According to r2SCAN+U, monoclinic Ni2Co(PO4)2 in P2_1, monoclinic has a volume of 10.9 A^3/atom. According to r2SCAN meta-GGA, orthorhombic CdCr2SeS3 in Imm2, orthorhombic has a volume of 20.2 A^3/atom. According to r2SCAN+U, triclinic K2Cu3Ge5O14 in P-1, triclinic has a volume of 13.5 A^3/atom. At the r2SCAN meta-GGA level, monoclinic Th2C2As in C2/c, monoclinic shows a volume of 20.5 A^3/atom. At the r2SCAN+rVV10 level, tetragonal SrMg2H6 in P4/mmm, tetragonal shows a volume of 12.6 A^3/atom. According to DFT (PBEsol), C15 HfNi2 has a volume of 13.3 A^3/atom. In the lab, it shows a volume of 13.72 Å³/atom (diffraction). According to r2SCAN meta-GGA, monoclinic Cu2SnSe2S in Cc, monoclinic has a volume of 22.1 A^3/atom. At the r2SCAN meta-GGA level, cubic Gd3Cu3Sb4 in I-43d, cubic shows a volume of 22.3 A^3/atom. According to r2SCANh, perovskite CaMoO3 has a volume of 11.8 A^3/atom. Experimentally, it has a volume of 11.84 Å³/atom (diffraction). According to r2SCAN+rVV10, orthorhombic Sr2Si in Pnma has a volume of 32.9 A^3/atom. Experiment gives it a volume of 33.35 Å³/atom (diffraction). At the r2SCAN meta-GGA level, Fe3Pd4Cu in P4/mmm shows a volume of 13.6 A^3/atom. According to HSE06 hybrid DFT, rhombohedral Ni4TiGeO8 in R3m, rhombohedral has a volume of 10.3 A^3/atom. At the r2SCAN+U level, trigonal Bi2FeO6 in P321, trigonal shows a volume of 12.9 A^3/atom. According to r2SCAN meta-GGA, trigonal LiTb3Al2 in P-3m1, trigonal has a volume of 24.1 A^3/atom. At the HSE06 hybrid DFT level, monoclinic NaLa2OsO6 in P2_1/c, monoclinic shows a volume of 13.4 A^3/atom. When it is measured, the volume is 13.38 Å³/atom (294 K, diffraction). According to r2SCAN meta-GGA, monoclinic Ag4CdGe2S7 in Cc, monoclinic has a volume of 22.7 A^3/atom. When Ag4CdGe2S7 (Cc) is measured, the volume is 22.37 Å³/atom (diffraction). According to r2SCAN meta-GGA, hexagonal ScMn6Sn6 in P6/mmm, hexagonal has a volume of 18.7 A^3/atom. At the r2SCAN meta-GGA level, tetragonal Ti3Mn2In in P4/mmm, tetragonal shows a volume of 15.0 A^3/atom. At the r2SCAN meta-GGA level, tetragonal Sc5Ni2Sb in I4/mcm, tetragonal shows a volume of 19.8 A^3/atom. At the r2SCAN meta-GGA level, spinel AlV2O4 in Fd-3m, cubic shows a volume of 10.0 A^3/atom. Measurements on AlV2O4 (Fd-3m) find a volume of 9.82 Å³/atom (diffraction). At the r2SCAN+rVV10 level, AuGaSe2 in Cc shows a volume of 23.8 A^3/atom. According to HSE06 hybrid DFT, orthorhombic Cs2CoPd2Se4 in Fmmm, orthorhombic has a volume of 30.6 A^3/atom. According to r2SCAN meta-GGA, SmNpO4 in Fddd has a volume of 13.4 A^3/atom. According to r2SCAN+rVV10, orthorhombic Sr2PbO4 in Pbam, orthorhombic has a volume of 15.5 A^3/atom. As measured, it has a volume of 15.47 Å³/atom (diffraction). At the r2SCAN+rVV10 level, rhombohedral Na2Ti3Cl8 in R3m, rhombohedral shows a volume of 21.8 A^3/atom. When Na2Ti3Cl8 (R3m) is measured, the volume is 22.04 Å³/atom (diffraction). According to r2SCAN meta-GGA, Fe3NiP2 in Pmc21 has a volume of 10.9 A^3/atom. According to r2SCAN+U+rVV10, cubic SrTe2 in Pa-3, cubic has a volume of 40.4 A^3/atom. At the r2SCAN meta-GGA level, tetragonal GaTiTaO6 in P4_2nm, tetragonal shows a volume of 10.7 A^3/atom. According to HSE06 hybrid DFT, cubic Mg3MnS4 in P-43m, cubic has a volume of 22.6 A^3/atom. At the r2SCAN meta-GGA level, hexagonal antiperovskite Ba3SbN in P6_3/mmc, hexagonal shows a volume of 33.4 A^3/atom. At the r2SCAN meta-GGA level, Zn2AlO2N in Cmc21 shows a volume of 11.3 A^3/atom. According to r2SCAN+rVV10, TlPbSe2 in C2/m has a volume of 29.4 A^3/atom.